* AsCuTe2 (space group P3m1, No. 156): HSE06 net spin moment 0.0 μ_B/atom
* AsHLaNi (space group P4/nmm, No. 129): r2SCAN E_f -0.9 eV atom⁻¹
* KLi2F3 (space group P-62m): r2SCAN+rVV10 frequency of the lowest-lying optic mode at the zone centre 92 1/cm, frequency of the highest optical mode at the Γ point (LO–TO splitting included) 727 1/cm
* GaGe6LiTe2 (space group P3m1, No. 156): r2SCAN calculated E_g 0.0 eV
* KTaW2O9 (space group Cm): r2SCAN, of the electrons alone, at long wavelengths optical index n 2.127, birefringence 0.097
* Ba3CaSb2 (space group Immm, No. 71): r2SCAN+rVV10 calculated E_g 0.0 eV
* CdCl4Hg2 (space group C2/m, No. 12): the Bethe-Salpeter equation (on r2SCAN's bands) lowest singlet exciton binding energy from the Bethe–Salpeter equation 0.705 eV, energy of the first bright exciton relative to the lowest singlet exciton 0.000 meV, energy of the first non-dark singlet exciton relative to the lowest singlet 0.000 meV, total oscillator strength per unit volume of the lowest-energy bright exciton 4.86 per nm³, f_osc (first bright exciton, optimal polarization) 14.6 per nm³, singlet–triplet energy gap ΔE_ST 457.6 meV
* CuZn2GaS4 (space group I-4), temperature: 300, bands: hse06, carriers: holes, doping: 19: derived from HSE06 and from r2SCAN's bands fitted to HSE06's (with spin-orbit coupling) calculated SOC-corrected band gap 2.46 eV
* double perovskite Ba2NbO6Sc, window: 120 450: r2SCAN dominant Raman peak position (120–450 cm⁻¹ window) 400 1/cm, Raman efficiency of the most intense line between 120 and 450 cm⁻¹ 68.3 10⁻⁹ per cm and steradian, total Raman efficiency S_tot in the 120–450 cm⁻¹ window without LO lines 68.3 10⁻⁹ per cm and steradian, contribution of the strongest Raman mode between 120 and 450 cm⁻¹ to the total peak area above 50 cm⁻¹ (without longitudinal optical modes) 27 %, frequency of the highest optical mode at q = 0 neglecting LO–TO splitting 794 1/cm
* CuS4SrTa (space group I222, No. 23): r2SCAN ρ 4.59 g cm⁻³, atomisation energy per atom 4.99 eV atom⁻¹
* Cs3F23Hg6Sn4 (space group C2/m, No. 12): r2SCAN cell volume per atom 19 Å³/atom
* NaSnN (space group P63mc): an optimally tuned hybrid with spin-orbit coupling calculated E_g 1.8 eV
* MgO6Si2Zn (space group R-3, No. 148): r2SCAN+rVV10 ρ 2.81 g cm⁻³, decomposition energy (negative if stable) 86 meV atom⁻¹, atomisation energy per atom 5.75 eV atom⁻¹
* I3La (space group Cmcm, No. 63): r2SCAN+rVV10 electron band mass 1.44 m_0
* chalcopyrite GeSb2Zn (space group I-42d, No. 122): r2SCAN+rVV10 net spin moment 0.0 μ_B/atom
* Al3GeKZn (space group Cmcm, No. 63): PBE cell volume per atom 24 Å³/atom
* Ac2CuRbSe3Te (space group R3m, No. 160): r2SCAN cell volume per atom 33 Å³/atom
* HTcTi (space group P4/mmm, No. 123): r2SCAN E_f -0.3 eV atom⁻¹
* Sn3Sr (space group Pm-3m, No. 221): r2SCAN ρ 6.49 g cm⁻³, atomisation energy per atom 3.26 eV atom⁻¹, density of states at the Fermi energy 0.245 per eV per atom
* CrKTe (space group P4/nmm, No. 129): r2SCAN+rVV10 (remark: or more) hole effective mass in the heaviest direction 50 m_0
* CuZn2InO4 (space group P-3m1): r2SCAN net spin moment 0.0 μ_B/atom
* TiS2 (space group R-3m): r2SCAN+D4 cell volume per atom 21 Å³/atom [lab value: TiS2 (C2/m): volume = 39.12 Å³/atom (diffraction)]
* AlF4K (space group P2_1/c, No. 14): HSE06 calculated E_g 9.6 eV
* Be2F6KNa (space group P1, No. 1): r2SCAN clamped-ion dielectric permittivity ε(∞) 1.74
* CsO8S2Sc (space group P-3, No. 147): r2SCAN+rVV10 ρ 3.25 g cm⁻³, decomposition energy (negative if stable) -39 meV atom⁻¹, atomisation energy per atom 5.10 eV atom⁻¹ [lab value: CsO8S2Sc (trigonal, anhydrous alum type, P321): density = 3.065 g/cm³ (293 K, pycnometry)]
* La2SiO4I2 (space group P21/c): HSE06 calculated minimum vertical gap between the valence and conduction bands 4.57 eV
* NaSrBrCl2 (space group P63mc): PBEsol cell volume per atom 30 Å³/atom
* Ca4Ge6Pd7 (space group I4/mmm, No. 139): r2SCAN net spin moment 0.0 μ_B/atom
* MgPd2Cu (space group I4/mmm): isotropic Eliashberg theory in PBEsol superconducting T_c within the isotropic approximation to Eliashberg theory 0.0 K
* CsNbB2O6 (space group Pmn21): the Bethe-Salpeter equation (on r2SCAN's bands) lowest singlet exciton binding energy from the Bethe–Salpeter equation 1.133 eV, energy of the first bright exciton relative to the lowest singlet exciton 450 meV, energy of the first non-dark singlet exciton relative to the lowest singlet 0.000 meV, total oscillator strength per unit volume of the lowest-energy bright exciton 0.13 per nm³, f_osc (first bright exciton, optimal polarization) 0.4 per nm³, singlet–triplet energy gap ΔE_ST 362.0 meV
* Cs8Hf4AsF21 (space group P3m1): PBEsol, harmonic PBEsol frequency of the lowest zone-center optical mode (imaginary given as negative) 13 1/cm, PBEsol maximum zone-center phonon frequency without the nonanalytic term 571 1/cm, lowest phonon frequency at cell-doubling q-points (PBEsol, negative if imaginary) 15 1/cm, PBEsol frequency of the most unstable phonon mode (negative, or 0 if no mode is unstable) 0 1/cm, ω_max (PBEsol phonons) 571 1/cm, ⟨ω_ph⟩ from PBEsol 187 1/cm
* BaLa2S4 (space group I-42d, No. 122): r2SCAN E_f -2.5 eV atom⁻¹